Calculated properties

AlB5N6 (space group Amm2, orthorhombic), under 1 GPa pressure / GFN1-xTB (tight binding) / volume per atom: 10.0 Å3/atom
SnGeO4 (space group P-421m) / r2SCAN / volume per atom: 10.7 Å3/atom
Sr3HfTi2O9 (space group P4/mmm), at 16 GPa / PBE / volume per atom: 11.9 Å3/atom
TiSSe (space group P-6m2) / optB88-vdW / volume per atom: 21.1 Å3/atom
HfGeO4 (space group Cmmm, orthorhombic), +1.5% uniaxial deformation along [010] / PBE / volume per atom: 11.4 Å3/atom; vs expt.: unstrained HfGeO4 (I41/a): volume 10.34 Å³/atom (diffraction)
cubic perovskite BaZrO3, +1.6% uniaxial deformation along [111] / vdW-DF2 / volume per atom: 16.1 Å3/atom; vs expt.: unstrained BaZrO3 (Pm-3m): volume 14.73 Å³/atom (diffraction)
ScTaO4 (space group Pc, monoclinic), (010) biaxial strain, ε = +1% / r2SCAN / volume per atom: 11.1 Å3/atom
bcc Mo / PBE / volume per atom: 15.8 Å3/atom; vs expt.: volume 15.57 Å³/atom (diffraction)
Ni3Ag3Sn2 (space group R3m, rhombohedral) / PBE / volume per atom: 16.2 Å3/atom
GeSi2O6 (space group C222, orthorhombic), +2% uniaxial deformation along [100] / optB88-vdW / volume per atom: 14.8 Å3/atom
wurtzite GaN, under 1.5 GPa pressure / LDA / volume per atom: 11.0 Å3/atom; vs expt.: GaN (P63mc) at ambient pressure: volume 11.52 Å³/atom (diffraction)
ordered YSc1.5AlIn0.5N4 (space group Pmm2, orthorhombic) / r2SCAN / volume per atom: 11.7 Å3/atom